With PET-OMAD-S (machine-learned potential), we obtain for CsI2 (C2/m, no. 12) (-1% equibiaxial strain in (100)) an energy relative to the unstrained structure of 0.466 meV per atom and a mean in-plane stress (negative in compression) of -0.151 GPa.
Calculations on Pb2ZrTaO6 (R3m, no. 160) with r2SCAN yield a calculated band gap Eg of 0.00 eV.
With TASK, we obtain for MgCd2SSe2 (P3m1, no. 156) a hole eff. mass (directional harmonic avg.) of 0.607 m₀.
Calculations on Ga4Se7S (P1) with r2SCAN yield a calculated band gap Eg of 1.12 eV.
With r2SCAN, we obtain for ordered Mg0.2Zn0.8Se (I-4, no. 82) a lowest zone-center optical phonon frequency (negative if imaginary) of 76.27 cm-1, an orientationally averaged electronic relative permittivity εr,∞ of 5.881, a mean long-wavelength refractive index of 2.425 and a birefringence (ne − no) of -0.001.
In experiments on TaNO (C2/m), a = 12.931, b = 3.874, c = 6.698 Å (powder X-ray diffraction, on the paper's own axes). Calculations on gamma-TaNO (-0.8% equibiaxial strain in (001)) with r2SCAN yield a lattice constant a of 12.96 Å, a unit-cell parameter b of 3.826 Å, a unit cell dimension c of 6.748 Å, a theoretical density of 8.783 g cm⁻³, a mean NN distance of 1.937 Å and a shortest Ta nearest-neighbour distance of 1.902 Å.
Calculations on CoBiTe (Pmn2_1, no. 31) with RPA@r²SCAN yield a heat of formation of -0.13 eV per atom.
Calculations on Mn2CoAl (F-43m) (-3% biaxial strain in the (110) plane) with r2SCAN (remark: doubtful: the run may have ended in a false, metastable or unconverged electronic or spin state) yield a lowest zone-center optical phonon frequency (negative if imaginary) of 160.7 cm-1.
With HISS, we obtain for ScSnIO6 (P312, no. 149) a calculated min. direct gap of 2.705 eV.
With rVV10, we obtain for Zr3TeSe5 (P31m, no. 157) a lowest zone-center optical phonon frequency (negative if imaginary) of 61.04 cm-1.
Calculations on B20 PtAl (P213) (+0.8% biaxial strain in the (111) plane) with PBEsol yield a lowest zone-center optical phonon frequency (negative if imaginary) of 95.85 cm-1.
With HISS+SOC, we obtain for Sr2ScBiO6 (I4/m, no. 87) a calculated min. direct gap of 4.540 eV.
Calculations on ordered Ba3In0.5Ga0.5O5 (I-42m, no. 121) (+3% equibiaxial strain in (001)) with r2SCAN yield a mean atomic volume of 18.3 Å^3/atom.
With PET-MAD-S 1.6 (machine-learned potential), we obtain for Cu2ZnI4 (I-42m, no. 121) an elastic stiffness coefficient c44 of 18.62 GPa, a Poisson's ratio (Voigt–Reuss–Hill average) of 0.279, a longitudinal sound velocity vl (polycrystalline) of 2.759 km/s, a transverse acoustic velocity vT in polycrystalline form of 1.528 km/s and a θD from elastic constants of 161.3 K.
With PBEsol, we obtain for ordered Zr0.5Ti0.5Si (Pmc2_1, no. 26) an intrinsic resistivity at 300 K of 21.8 μΩ·cm.
In experiments on Ag3PS4 (Pmn21), the volume is 21.32 Å³/atom (diffraction). Calculations on Ag3PS4 (I-42m, no. 121) with r2SCAN yield a mean atomic volume of 21.7 Å^3/atom.